DFT results

ordered Sc0.5Ga0.5N (space group R-3m) by PET-OMat-S (machine-learned potential) -> atomic volume 10.7 Å³ per atom
ordered Al0.5Ga0.5P (space group P-4m2) by DFT (PBEsol) (remark: doubtful) -> κph ∥ c at 300 K 37.88 W m-1 K-1
cubic lithium iodide by TPSS -> atomic volume 26.0 Å³ per atom [observed: volume 27.00 Å³/atom (diffraction)]
yttrium hypocarbide (space group R-3m), at a pressure of 4.5 GPa by PW91 -> atomic volume 21.5 Å³ per atom [observed: Y2C (R-3m) at ambient pressure: volume 22.71 Å³/atom (diffraction)]